| formula | symmetry | case | theory | remark | result | measured |
|---|---|---|---|---|---|---|
| BaSiO3 | R-3m | -1.5% biaxial strain in the (0001) plane | DFT (LDA) | - | calculated minimum vertical band gap 4.031 eV | - |
| Ca2Al2S5 | P-3m1, no. 164 | - | PET-MAD-S 1.6+D3(BJ) (machine-learned potential) | - | VRH shear modulus G 25.40 GPa; Young's modulus (Voigt–Reuss–Hill average) 64.17 GPa; elastic modulus C11 101.5 GPa; elastic modulus C12 38.40 GPa; elastic modulus C13 21.54 GPa; elastic modulus C33 60.28 GPa | - |
| Ag2PdSe2 | Cmc21, no. 36 | - | PET-OMat-S (machine-learned potential) | without LO-TO splitting | highest optical phonon frequency at Γ 208 1/cm | - |
| TiPt3 | Pmmn, no. 59 | - | PET-OMat-S (machine-learned potential) | - | average volume per atom 15 Å3/atom | TiPt3 (P-3m1): volume = 14.61 Å³/atom (diffraction) |